First-principles data

Compound, Symmetry, System, Method, Remark, Calculated maximum gap around the Fermi energy [eV], Calculated E_gap (HOMO-LUMO) [eV], experimental value
hexagonal C2 Hf1 Si1, P6_3mc, "neutral missing hafnium atom (v_Hf), 32 atoms per supercell", DFT (r2SCAN), -, 0.583, 0.042, -
Cd2SSe, P-4m2, -, DFT (PBEsol), -, 0.534, 0.534, -
monoclinic Pb4 Se4 Sn1 Te1, Cm, -, HSE06@PBE, -, 0.420, 0.420, "Pb4 Se4 Sn1 Te1 (alloy, Fm-3m): band gap = 0.14 eV (300 K, handbook value)"
tetragonal Cd2 Mg1 S1 Te2, I-4m2, "neutral tellurium antisite on the cadmium site (Te_Cd), 30 atoms per supercell", DFT (PBE), -, 0.230, 0.063, -
MgZnRh4O8, F-43m, -, HSE06@PBE, -, 2.663, 2.663, -
cubic perovskite potassium magnesium hydride, -, "neutral missing hydrogen atom (v_H), 40 atoms per supercell", PBE+D3, -, 2.055, 0.000, -
rhombohedral ordered CdSe0.5Te0.5, R3m, "neutral selenium antisite on the tellurium site (Se_Te), -1.2% biaxial strain in the (0001) plane (cubic {111}), 28-atom supercell", HSE06+D3(BJ), -, 1.098, 1.098, -
triclinic P2 S13 Zn15, P1, distant pair, DFT-LDA, -, 1.580, 0.000, -
GeSi3O8, C2/m, "F substituting for O (site 1 of 3), 1 in 24", DFT-LDA, -, 2.670, 0.000, -
monoclinic strontium hafnium tin oxide (Sr2HfSnO6), C2/m, "neutral missing strontium atom (v_Sr), 30 atoms per supercell", r2SCAN+D3(BJ)-ATM, -, 4.846, 0.000, -
monoclinic Ge1 N4 Si2, Cc, "neutral missing nitrogen atom (v_N) (site 2 of 4), 28 atoms per supercell", DFT (PBEsol), -, 1.092, 0.048, -
rock-salt rubidium iodide, -, "bromine substitutional on iodine (Br_I), 1 in every 16 substituted", HSE06@PBE, -, 4.678, 4.678, "undoped RbI (rocksalt, Fm-3m): band gap = 6.1 eV"
B3 zinc oxide, -, "neutral missing oxygen atom (v_O), 32 atoms per supercell", HSE06@PBE, -, 2.591, 2.591, "undoped ZnO (zinc blende, F-43m): band gap = 3.27 eV"
AlGaN2, P3m1, "neutral Ga-on-Al antisite, 36-atom cell", HSE06@PBE, -, 3.936, 3.936, -
rhombohedral ordered AlP0.5As0.5, R3m, "neutral arsenic antisite on the aluminum site (As_Al) (next to 1 As and 3 P), 28 atoms per supercell", DFT (PBEsol), -, 0.586, 0.586, -
4H-zinc sulfide, P6_3mc, "neutral missing zinc atom (v_Zn) (site 2 of 2), 32 atoms per supercell", DFT (PBE), "doubtful: the moment doesn't fit the electron count, so bands are partly filled on this k-mesh", 2.006, 0.000, "undoped ZnS (4H, P63mc): band gap = 3.85 eV"